{"compound": "Cd3HgZn2S6", "space_group": "P3m1, No. 156", "method": "r2SCAN+D3(BJ)", "hole mass (harmonic mean over directions) [m_e]": 0.455}
{"compound": "TaNbTi2C2", "space_group": "P3m1", "method": "PBEsol", "density of states within about 0.2 eV of the Fermi level [states/eV per atom]": 0.968, "Drude plasma energy (mean over directions) [eV]": 4.061, "Drude plasma energy (in the basal plane) [eV]": 4.162, "Drude plasma energy (along c) [eV]": 3.852, "resistivity times mean free path, ρλ (mean over directions) [10⁻¹⁶ Ω m²]": 8.745, "resistivity times mean free path, ρλ (in the basal plane) [10⁻¹⁶ Ω m²]": 8.228}
{"compound": "Ti2Zr2N", "space_group": "P4/mmm", "method": "r2SCAN+SOC", "calculated band gap [eV]": 0.0}
{"compound": "SnGe", "space_group": "Pmna", "system": "+2% uniaxial strain along [010], other dimensions held", "method": "PBEsol", "remark": "without LO-TO splitting", "top optical phonon [cm⁻¹]": 254}
{"compound": "LuGeS", "space_group": "P4/nmm, No. 129", "method": "r2SCAN+SOC", "volume [Å³ per atom]": 20}
{"compound": "cubic aluminum phosphide", "system": "+1% [110] uniaxial strain", "method": "PET-OMAD-S (machine-learned potential)", "mean lattice thermal conductivity at 300 K [W/(m K)]": 86.45, "mean lattice thermal conductivity at 300 K with a single isotope of each element [W/(m K)]": 86.45, "lab value": "unstrained AlP (F-43m): thermal conductivity = 0.9 W/(cm K), or 90 W/(m K) (300 K)"}
{"compound": "Pt2Cu3", "space_group": "R-3m, No. 166", "method": "LDA", "density of states within about 0.2 eV of the Fermi level [states/eV per atom]": 0.358}
{"compound": "ZrGeO4 (zirconium germanate)", "space_group": "Cmmm, No. 65", "system": "-0.75% (001) biaxial strain", "method": "SG4", "volume [Å³ per atom]": 11, "lab value": "unstrained ZrGeO4 (I41/a): volume = 10.41 Å³/atom (diffraction)"}
{"compound": "double perovskite Ba2ScNbO6", "method": "HSE06", "calculated band gap [eV]": 4.3}
{"compound": "RaAuSF", "space_group": "P4/nmm", "method": "PBEsol", "volume [Å³ per atom]": 21}
{"compound": "NaInH4", "space_group": "Cmcm, No. 63", "method": "optB88-vdW", "mean electron mass [electron masses]": 0.62}
{"compound": "ZrNi2Hg3", "space_group": "P6/mmm, No. 191", "method": "PBEsol", "energy of formation [eV per atom]": 0.2}